| crystal | symmetry | system | method | remark | result | lab value |
|---|---|---|---|---|---|---|
| HgSb3 (mercury antimonide) | I4/mmm, tetragonal | - | DFT (r2SCAN) | - | E_f 0.32 eV atom⁻¹ | - |
| InScO3 | R3c | - | MACE-MPA-0 (machine-learned potential) | without LO-TO splitting | highest-frequency Γ mode without LO–TO splitting 606 cm-1 | - |
| BPS4 | I222 | +3.6% biaxial strain in the (001) plane | r2SCAN+D3(BJ) | - | volume 22.3 Å³ per atom | unstrained BPS4 (I222): volume 22.15 Å³/atom (diffraction) |
| antifluorite Be2C | - | - | DFT (r2SCAN) | - | compression modulus 204 GPa | - |
| half-Heusler TiPtGe | - | - | GW (G0W0@PBE) | - | theoretical VBM–CBM gap 1.23 eV | - |
| ordered HfPtSe1.5S2.5 | - | two-dimensional structure, under an in-plane biaxial strain of +0.75% | DFT (PBEsol) | - | average nearest-neighbor distance ⟨dNN⟩ 2.477 angstrom; thickness excluding van der Waals radii 3.128 angstrom; shortest Se–X distance (X in the first shell) 2.472 angstrom; longest Se–neighbour distance in the first coordination sphere 2.670 angstrom | - |
| ordered PbZr0.5Ti0.5O3 | Amm2, orthorhombic | uniaxially strained by -2% along [100] | DFT (PBEsol) | doubtful | hole effective mass (harmonic mean over directions) 0.553 m0 | - |
| PtS2 (platinum sulfide) | P-3m1, trigonal | - | PBE+D3(BJ) | - | compression modulus 61 GPa | - |